Calculated properties

| Crystal | Space group | System | experiment | Method | Remark | Result |
|---|---|---|---|---|---|---|
| IrZn3 | #139 | - | - | hybrid DFT (HSE06) | - | density of states within about 0.2 eV of the Fermi energy 0.253 states/eV per atom; average v_F 7.968 10⁵ m/s |
| Cu3C | P6322 | - | - | DFT-PBEsol | - | density of states within about 0.2 eV of the Fermi energy 0.659 states/eV per atom; G_Hill 16.37 GPa; aggregate Young's modulus Y (VRH) 47.38 GPa; C11 190.8 GPa; C12 163.0 GPa; C13 128.4 GPa |
| NiBaPF | #129 | +1.6% biaxial strain in the (001) plane | - | hybrid DFT (HSE06) | - | density of states within about 0.2 eV of the Fermi energy 0.276 states/eV per atom |
| CuMnAs | P4/nmm | -1% biaxial strain in the (001) plane | CuMnAs (tetragonal Cu2Sb type, P4/nmm): ordered moment 3.6 μB (film, for Mn, 300 K, neutron diffraction) | HSE12 | not the ground state; doubtful: it relaxed to a cell whose proportions differ from the given one's by over 8% | density of states within about 0.2 eV of the Fermi energy 0.111 states/eV per atom; spin polarization ratio near the Fermi energy 6.24 %; largest atomic spin magnetic moment 4.600 μ_B; total energy per atom referenced to zero strain 1.354 meV per atom; mean in-plane stress (negative in compression) -1.304 GPa |
| Zn3AuMg2 | #166 | - | - | DFT (LDA) | - | density of states within about 0.2 eV of the Fermi energy 0.252 states/eV per atom |
| HgGaSSe | R3m | - | - | rev-vdW-DF2 | - | density of states within about 0.2 eV of the Fermi energy 0.566 states/eV per atom |
| WZr3 | #223 | - | - | r2SCAN+SOC | - | density of states within about 0.2 eV of the Fermi energy 1.549 states/eV per atom |
| CuIr7 | #225 | on the lattice of Pt7Cu | - | DFT-PBEsol | doubtful | density of states within about 0.2 eV of the Fermi energy 1.454 states/eV per atom |
| Rh5Ta3 | #65 | +0.8% biaxial strain in the (001) plane | - | optB88-vdW | - | density of states within about 0.2 eV of the Fermi energy 0.791 states/eV per atom |
| TaW3Ru2 | Cmm2 | - | - | DFT (LDA) | - | density of states within about 0.2 eV of the Fermi energy 0.982 states/eV per atom |
| Al4Cu | #139 | - | - | WC | - | density of states within about 0.2 eV of the Fermi energy 0.350 states/eV per atom |
| ZrHfCa2As4 | #10 | on the lattice of Ca2HfZrP4 | - | HISS | - | density of states within about 0.2 eV of the Fermi energy 0.074 states/eV per atom |
| Pt3Hf5 | #115 | +2% uniaxial strain along [001] | - | MS2 | - | density of states within about 0.2 eV of the Fermi energy 0.728 states/eV per atom |
| Y3LiCu2 | P4/mmm | - | - | HSE12 | - | density of states within about 0.2 eV of the Fermi energy 0.476 states/eV per atom |
| Sn3TeSe5 | #156 | - | - | r2SCAN+D3(BJ) | - | density of states within about 0.2 eV of the Fermi energy 0.120 states/eV per atom |
| RhNbSb | #216 | - | - | DFT (r2SCAN) | - | density of states within about 0.2 eV of the Fermi energy 1.429 states/eV per atom; average v_F 2.051 10⁵ m/s; G_Hill 36.30 GPa; aggregate Young's modulus Y (VRH) 101.5 GPa; C11 215.0 GPa; C12 143.4 GPa |
| Rh2FeTa | #123 | on the lattice of TaRuRh2 | - | hybrid DFT (HSE06) | - | density of states within about 0.2 eV of the Fermi energy 0.256 states/eV per atom; spin polarization ratio near the Fermi energy -56.46 %; largest atomic spin magnetic moment 3.159 μ_B |
| CuIrLaCa | #38 | - | - | DFT (r2SCAN) | - | density of states within about 0.2 eV of the Fermi energy 0.533 states/eV per atom; average v_F 4.190 10⁵ m/s; directionally averaged bare plasma frequency 3.679 eV; direction-averaged ρλ 18.29 10⁻¹⁶ Ω m² |
| Ir3Ti2Ca | #123 | - | - | DFT-PBEsol | - | density of states within about 0.2 eV of the Fermi energy 0.536 states/eV per atom; G_Hill 76.76 GPa; aggregate Young's modulus Y (VRH) 198.2 GPa; C11 280.9 GPa; C12 79.90 GPa; C13 106.3 GPa |
| SnNbHf2 | #123 | - | - | SCAN+rVV10 | - | density of states within about 0.2 eV of the Fermi energy 0.639 states/eV per atom; average v_F 4.223 10⁵ m/s |
| Co3Ir3MoTi | #115 | - | - | DFT (r2SCAN) | - | density of states within about 0.2 eV of the Fermi energy 0.547 states/eV per atom |
| SnGe | #53 | - | - | hybrid DFT (HSE06) | doubtful: the k-mesh, or the interpolation on it, may be too coarse | density of states within about 0.2 eV of the Fermi energy 0.032 states/eV per atom |
| GaAgSrCa | #216 | - | - | PBEsol+SOC | - | density of states within about 0.2 eV of the Fermi energy 0.750 states/eV per atom; average v_F 4.990 10⁵ m/s |
| InNi3 | #221 | +2.4% uniaxial strain along [001] | - | AM05 | - | density of states within about 0.2 eV of the Fermi energy 1.094 states/eV per atom; average v_F 2.217 10⁵ m/s; spin polarization ratio near the Fermi energy -46.71 %; largest atomic spin magnetic moment 0.252 μ_B |
| HfNbPd | P4/nmm | - | - | hybrid DFT (HSE06) | - | density of states within about 0.2 eV of the Fermi energy 0.647 states/eV per atom |
| YHfZr | P3m1 | - | - | hybrid DFT (HSE06) | - | density of states within about 0.2 eV of the Fermi energy 1.229 states/eV per atom; average v_F 2.897 10⁵ m/s |
| Bi4Sn2ZnHg | #82 | - | - | DFT (LDA) | - | density of states within about 0.2 eV of the Fermi energy 0.106 states/eV per atom; G_Hill 15.86 GPa; aggregate Young's modulus Y (VRH) 42.30 GPa; C11 55.79 GPa; C12 35.85 GPa; C13 35.13 GPa |
| Ge2SSeTe2 | P3m1 | - | - | DFT (LDA) | - | density of states within about 0.2 eV of the Fermi energy 0.593 states/eV per atom |
| ZrPt2Cu | I4/mmm | on the lattice of TiPt2Cu | - | AM05 | - | density of states within about 0.2 eV of the Fermi energy 0.347 states/eV per atom; average v_F 5.954 10⁵ m/s |
| LaAgZn2Al | Imm2 | - | - | HISS | - | density of states within about 0.2 eV of the Fermi energy 0.507 states/eV per atom |
| Sc3S2 | #166 | -1.2% uniaxial strain along [0001] | - | DFT (LDA) | - | density of states within about 0.2 eV of the Fermi energy 0.944 states/eV per atom; total energy per atom referenced to zero strain 0.998 meV per atom; longitudinal stress in uniaxial tension (+) or compression (−) -1.369 GPa |
| YCo2Si2 | I4/mmm | on the lattice of CaCo2Si2 | - | DFT (r2SCAN) | - | density of states within about 0.2 eV of the Fermi energy 0.444 states/eV per atom |